DFT results

1. WMo3S3Te5 (Pm), -0.8% biaxial strain in the (001) plane: rev-vdW-DF2 a 5.783 Å, b 3.366 Å, cell length c 14.01 Å, volumetric mass density 7.350 g/cm^3, average distance from each atom to its closest neighbor 2.537 Å, shortest Mo–X distance (X in the first shell) 2.411 Å
2. TaNbP2 (tantalum niobium phosphide) (Imm2), Imm2 order with 50% unlike pairs: DFT-r2SCAN a 3.334 Å, b 3.323 Å, cell length c 34.32 Å, volumetric mass density 8.797 g/cm^3, average distance from each atom to its closest neighbor 2.532 Å
3. La2TiRuO6 (lanthanum titanium ruthenium oxide) (P4/mmm), at 2 GPa: DFT-r2SCAN a 3.964 Å, cell length c 7.759 Å, volumetric mass density 7.121 g/cm^3, average distance from each atom to its closest neighbor 2.095 Å, shortest Ti–X distance (X in the first shell) 1.883 Å, maximum distance from Ti to its first-shell neighbors 1.982 Å
4. ThNi2Ge2 (thorium nickel germanide) (I4/mmm): DFT-r2SCAN a 4.163 Å, cell length c 9.669 Å, volumetric mass density 9.804 g/cm^3, average distance from each atom to its closest neighbor 2.532 Å, shortest Th–X distance (X in the first shell) 3.190 Å, maximum distance from Th to its first-shell neighbors 3.546 Å; vs measured: a = 4.161, c = 9.677 Å (X-ray powder diffraction)
5. Ti-Ag-Cu compound Ti2AgCu (P4mm): DFT-PBEsol a 3.153 Å, cell length c 6.079 Å, volumetric mass density 7.342 g/cm^3, average distance from each atom to its closest neighbor 2.661 Å
6. Sr2RhO4 (strontium rhodium oxide) (I4/mmm), at 10 GPa: DFT-PBEsol a 3.796 Å, cell length c 12.27 Å, volumetric mass density 6.424 g/cm^3, average distance from each atom to its closest neighbor 2.056 Å, shortest Sr–X distance (X in the first shell) 2.339 Å, maximum distance from Sr to its first-shell neighbors 2.693 Å; vs measured: Sr2RhO4 (K2NiF4 type, I4/mmm) at ambient pressure: a = 3.85, c = 12.9 Å (sample not phase-pure, X-ray diffraction)
7. Ga2Al2As3Bi (Pm), +1% uniaxial strain along [100]: DFT-PBE a 7.316 Å, b 4.170 Å, cell length c 7.270 Å, volumetric mass density 4.993 g/cm^3, average distance from each atom to its closest neighbor 2.527 Å, shortest Al–X distance (X in the first shell) 2.474 Å
8. ScNbO4 (scandium niobium oxide) (P-4m2), at 3 GPa: DFT-PBEsol a 3.467 Å, cell length c 5.112 Å, volumetric mass density 5.454 g/cm^3, average distance from each atom to its closest neighbor 2.001 Å, shortest Nb–X distance (X in the first shell) 1.966 Å, maximum distance from Nb to its first-shell neighbors 1.966 Å
9. Ag-Au compound Ag2Au (P6_3/mmc), at 6 GPa: DFT-PBEsol a 4.572 Å, cell length c 5.445 Å, average distance from each atom to its closest neighbor 2.667 Å, mean distance between the Ag site and its first-shell neighbors 2.891 Å
10. YSc2InN4 (yttrium scandium indium nitride) (I-4m2): DFT-PBE a 4.679 Å, cell length c 9.338 Å, volumetric mass density 5.681 g/cm^3, average distance from each atom to its closest neighbor 2.264 Å, shortest Y–X distance (X in the first shell) 2.342 Å, maximum distance from Y to its first-shell neighbors 2.415 Å
11. BiCrO3 (bismuth chromium oxide) (R32), -1% uniaxial strain along [0001]: DFT-PBEsol a 5.625 Å, cell length c 13.79 Å, volumetric mass density 8.146 g/cm^3, average distance from each atom to its closest neighbor 2.066 Å, shortest Bi–X distance (X in the first shell) 2.268 Å, maximum distance from Bi to its first-shell neighbors 2.470 Å; vs measured: unstrained BiCrO3 (perovskite, C2/c): density 8.715 g/cm³ (from unit-cell volume)
12. Pt-Ni-Ga compound PtNi3Ga4 (R3): DFT-PBE a 6.723 Å, cell length c 8.275 Å, volumetric mass density 9.997 g/cm^3, average distance from each atom to its closest neighbor 2.449 Å
13. Fe-Co-Ni compound Fe6Co5Ni (Cmmm): DFT-r2SCAN a 4.018 Å, b 12.05 Å, cell length c 5.667 Å, volumetric mass density 8.335 g/cm^3, average distance from each atom to its closest neighbor 2.449 Å, shortest Co–X distance (X in the first shell) 2.446 Å
14. W3Mo5N8 (P3m1): DFT-r2SCAN a 2.850 Å, cell length c 22.97 Å, volumetric mass density 11.75 g/cm^3, average distance from each atom to its closest neighbor 2.154 Å, shortest N–X distance (X in the first shell) 2.125 Å, maximum distance from N to its first-shell neighbors 2.260 Å
15. Cd2LiGe (F-43m): DFT-r2SCAN a 6.782 Å, volumetric mass density 6.482 g/cm^3, average distance from each atom to its closest neighbor 2.937 Å, shortest Li–X distance (X in the first shell) 2.937 Å, maximum distance from Li to its first-shell neighbors 2.937 Å
16. Li4I3Cl (Pm-3m): DFT-PBE a 5.857 Å, volumetric mass density 3.668 g/cm^3, average distance from each atom to its closest neighbor 2.929 Å
17. Mo2S3Se, freestanding sheet: DFT-PBEsol a 3.172 Å, b 5.488 Å, average distance from each atom to its closest neighbor 2.409 Å, thickness t measured between outermost atomic centres 3.272 Å
18. β-quartz GeO2 (P6222), at 4 GPa: DFT-PBEsol a 5.264 Å, volumetric mass density 3.683 g/cm^3, volume change -4.261 %; vs measured: GeO2 (phase not stated) at ambient pressure: density 4.228 g/cm³ (298 K)
19. HfTi3Si4 (hafnium titanium silicide) (Pmmm), -1.5% uniaxial strain along [001]: DFT-PBEsol a 3.688 Å, b 4.291 Å, cell length c 7.492 Å, volumetric mass density 6.085 g/cm^3, average distance from each atom to its closest neighbor 2.609 Å, shortest Si–X distance (X in the first shell) 2.580 Å
20. Cs2RbInF6 (cesium rubidium indium fluoride) (Fm-3m), -4.5% uniaxial strain along [111]: DFT-PBEsol a 9.414 Å, volumetric mass density 4.631 g/cm^3, average distance from each atom to its closest neighbor 2.352 Å, shortest Rb–X distance (X in the first shell) 2.628 Å, maximum distance from Rb to its first-shell neighbors 2.628 Å, average transverse strain 1.853 %
21. Y-Ni-Ga compound Y6Ni2Ga (Immm): DFT-PBE a 9.310 Å, b 9.621 Å, cell length c 9.957 Å
22. Pd2InAl3 (Fmm2): DFT-PBEsol a 5.389 Å, b 8.886 Å, cell length c 8.477 Å, volumetric mass density 6.685 g/cm^3, average distance from each atom to its closest neighbor 2.632 Å
23. Co-Cu-Al compound Co2Cu3Al2 (R3m), +1% biaxial strain in the (0001) plane: DFT-PBEsol a 2.636 Å, cell length c 42.43 Å, volumetric mass density 7.074 g/cm^3, average distance from each atom to its closest neighbor 2.503 Å, shortest Co–X distance (X in the first shell) 2.426 Å, maximum distance from Co to its first-shell neighbors 2.636 Å
24. Cd5S3Se2 (R3m): DFT-PBEsol a 4.188 Å, cell length c 51.39 Å, volumetric mass density 5.208 g/cm^3, average distance from each atom to its closest neighbor 2.543 Å, shortest Se–X distance (X in the first shell) 2.605 Å, maximum distance from Se to its first-shell neighbors 2.634 Å
25. half-Heusler TiCoSb (F-43m), -3% biaxial strain in the (111) plane: DFT-PBEsol a 5.757 Å, volumetric mass density 7.973 g/cm^3, average distance from each atom to its closest neighbor 2.461 Å, shortest Ti–X distance (X in the first shell) 2.450 Å, maximum distance from Ti to its first-shell neighbors 2.618 Å, ε⊥ (normal to the (111) plane) 2.791 %; vs measured: unstrained TiCoSb (MgAgAs type (half-Heusler), F-43m): a = 5.872 Å
26. Co6TiSiGe5 (P6mm), -1.5% uniaxial strain along [0001]: DFT-PBEsol a 4.948 Å, cell length c 7.502 Å, volumetric mass density 8.277 g/cm^3, average distance from each atom to its closest neighbor 2.383 Å, shortest Si–X distance (X in the first shell) 2.482 Å, maximum distance from Si to its first-shell neighbors 2.544 Å
27. gamma-Si3N4, at 4 GPa: DFT-PBE a 7.775 Å, volumetric mass density 3.964 g/cm^3, average distance from each atom to its closest neighbor 1.813 Å, shortest N–X distance (X in the first shell) 1.783 Å, maximum distance from N to its first-shell neighbors 1.888 Å, volume change -1.317 %; vs measured: Si3N4 (cubic spinel (gamma), Fd-3m) at ambient pressure: a = 7.738 Å (powder, quoted from earlier experiment); Si3N4 (γ, Fd-3m) at ambient pressure: density 3.93 g/cm³ (powder, X-ray density, X-ray diffraction)
28. Ti4CN3 (C2/m), +1.6% uniaxial strain along [100]: DFT-PBEsol a 10.08 Å, b 2.975 Å, cell length c 5.160 Å, volumetric mass density 5.354 g/cm^3, average distance from each atom to its closest neighbor 2.109 Å, shortest C–X distance (X in the first shell) 2.101 Å
29. Er-Ni-Sn compound Er3Ni4Sn4 (I-43m): DFT-PBE a 7.655 Å
30. LaLuO3 (P3m1), +2% biaxial strain in the (0001) plane: DFT-PBEsol a 3.823 Å, cell length c 5.735 Å, volumetric mass density 8.279 g/cm^3, average distance from each atom to its closest neighbor 2.276 Å, shortest La–X distance (X in the first shell) 2.352 Å, maximum distance from La to its first-shell neighbors 2.588 Å
31. wurtzite InP, at 0.5 GPa: DFT-PBE a 4.195 Å, cell length c 6.883 Å, volumetric mass density 4.616 g/cm^3, average distance from each atom to its closest neighbor 2.571 Å, shortest In–X distance (X in the first shell) 2.571 Å, maximum distance from In to its first-shell neighbors 2.579 Å; vs measured: InP (F-43m) at ambient pressure: density 4.79 g/cm³ (theoretical density); InP (P63mc): a = 4.142, c = 6.801 Å (nanostructure, X-ray diffraction)
32. Pd-Ag-Cu-Sn compound Pd3AgCu2Sn2 (Pm): DFT-PBE a 5.020 Å, b 4.557 Å, cell length c 5.721 Å, volumetric mass density 10.04 g/cm^3, average distance from each atom to its closest neighbor 2.746 Å, angle β between the conventional lattice vectors a and c 90.03 degrees